Calculated properties

compound  space group  case  measured  theory  energy of formation [eV/atom]
CoIr  P4/nmm  P4/nmm ordering, 17% unlike pairs  -  PET-OMat-S (machine-learned potential)  0.05
EuSr2AlBi3  Cmce  -  -  PBE+U  -0.71
PtVSi  F-43m  -  -  PBEsol  -0.37
Ti2CSi  Pmc2_1  -  -  r²SCAN  -0.55
CaHg2Sb2  I4/mmm  -  -  PBE+D3(BJ)  -0.24
CsCl-type IrGa  -  -  formation enthalpy -86.6 kJ/mol (298 K, direct synthesis calorimetry)  BLYP  -0.26
Pt3In7  Im-3m  -  -  r²SCAN  -0.53
CdSn5Se6  Cmm2  -  -  LDA  -0.30